## LiNbO3-type MgTiO$_3$, uniaxial strain ∥ [0001]: -1.5%
rigid-ion Morse (force field) results
volume per atom: 10.2 Å3/atom
measured: unstrained MgTiO3 (R-3): volume 10.25 Å³/atom (diffraction)

## AlGaTe3 [Cc], -2% biaxial strain in the (100) plane
LDA results
volume per atom: 28.9 Å3/atom

## LaNiSb [No. 216]
PBEsol results
volume per atom: 23.1 Å3/atom

## CsPbBr3 [R-3c]
PBEsol results
volume per atom: 39.4 Å3/atom
measured: CsPbBr3 (Pnma): volume 39.66 Å³/atom (293 K, diffraction)

## CsY$_2$TlTe$_4$ [No. 187]
MACE-MPA-0 (machine-learned potential) results
volume per atom: 38.0 Å3/atom

## GaNbO$_4$ [No. 12], +1.5% (001) biaxial strain
PBEsol results
volume per atom: 12.7 Å3/atom
measured: unstrained GaNbO4 (C2): volume 12.59 Å³/atom (diffraction)

## CoNiB$_2$ [No. 38], external pressure of 12 GPa
BEEF-vdW results
volume per atom: 7.7 Å3/atom

## CaAu4P2 [R-3m]
HSE06 results
volume per atom: 19.0 Å3/atom

## MgTiZnGa [No. 47]
HSE06 results
volume per atom: 16.2 Å3/atom

## Sr$_2$CdSb$_2$ [No. 36], uniaxial strain ∥ [001]: +1%
PBEsol results
volume per atom: 32.8 Å3/atom

## IrCu [No. 141]
PET-OMat-S (machine-learned potential) results
volume per atom: 13.3 Å3/atom

## WAlO$_4$ [No. 65], +3.6% (010) biaxial strain
r²SCAN results
volume per atom: 10.4 Å3/atom
measured: unstrained WAlO4 (C2/m): volume 9.78 Å³/atom (diffraction)